K2NaO9Ta3 (P-3m1) by HSE06 → theoretical minimum direct band gap 3.855 eV
Ag2Cu2TiS4 (I-42m) by PBEsol → long-wavelength index of refraction (isotropic average) 2.919
Be2GeP4Pb (I-4) by MACE-MPA-0 (machine-learned potential) → bulk modulus B 72 GPa
alpha-quartz germanium(IV) oxide (P3221) by PBEsol → average volume per atom 13.6 Å³/atom; vs expt.: volume 13.53 Å³/atom (diffraction)
BeSeTe3Zn3 (Amm2) by MS2 → theoretical electronic band gap 1.42 eV
CuScCl4 (I-4) by PET-OMAD-S (machine-learned potential) → lowest Γ-point phonon frequency excluding acoustic modes (imaginary reported as negative) 57.78 cm^-1
MgPb2SSe2 (P3m1) by LDA (VWN) → theoretical electronic band gap 0.28 eV
Al2C2TaTi3 (P3m1) by r2SCAN+D3(BJ)-ATM+SOC → theoretical electronic band gap 0.00 eV
Mo2N3Ti2 (I4/mmm) by r2SCAN → ρab (phonon-limited, 300 K) 26.47 μΩ·cm, c-axis resistivity due to electron-phonon scattering at 300 K 20.97 μΩ·cm, dimensionless electron–phonon coupling λel-ph 0.665, conduction-electron mean free path at 300 K 4.326 nm
BrCl3Hf2Se4 (P1) by HSE06+D3(BJ) → ΔHf -1.44 eV per atom
C4GePb2Si2Sn (P1), uniaxial [001] strain of +0.5% by PET-MAD-S 1.6 (machine-learned potential) (remark: without LO-TO splitting) → highest optical phonon frequency at Γ 727 cm^-1
A15 AuZr3 (Pm-3n) by HSE06 → ΔHf -0.35 eV per atom
Al5Bi3InP3 (P3m1) by vdW-DF-cx → ΔHf -0.09 eV per atom
As3Ga5N2 (R3m), in the unit cell of Ga5N2P3 by PBEsol → lowest Γ-point phonon frequency excluding acoustic modes (imaginary reported as negative) 34.68 cm^-1
CaCdO2 (Pnma) by PBEsol → lowest Γ-point phonon frequency excluding acoustic modes (imaginary reported as negative) -29.75 cm^-1
Al3AsNP (P3m1) by PET-OMAD-S (machine-learned potential) → bulk modulus B 92 GPa
S6Sn2Ti (C2/m) by HSE06+D3(BJ) → bulk modulus B 44 GPa
AuCaSnZn2 (I4mm) by HSE06 → bulk modulus B 62 GPa
L12 Ir3Ti by HISS+SOC (remark: without LO-TO splitting) → highest optical phonon frequency at Γ 213 cm^-1
Ba2MgS3 (Immm) by PBEsol → elastic Debye temperature θD 264.6 K
Ni2Ta (I4/mmm) by r2SCAN → theoretical electronic band gap 0.00 eV
kesterite copper zinc tin selenide (I-4), at a pressure of 3 GPa by evGW0@r2SCAN → theoretical electronic band gap 0.36 eV; vs expt.: Cu2ZnSnSe4 (kesterite, I-4) at ambient pressure: band gap 1.05 eV (direct, at zone centre, diffuse reflectance and transmission)
BeCdHgTe3 (P3m1) by WC → theoretical minimum direct band gap 0.430 eV
CrTa4 (R-3m) by r2SCAN → average DOS within approximately ±0.2 eV of the Fermi level 1.058 states/eV per atom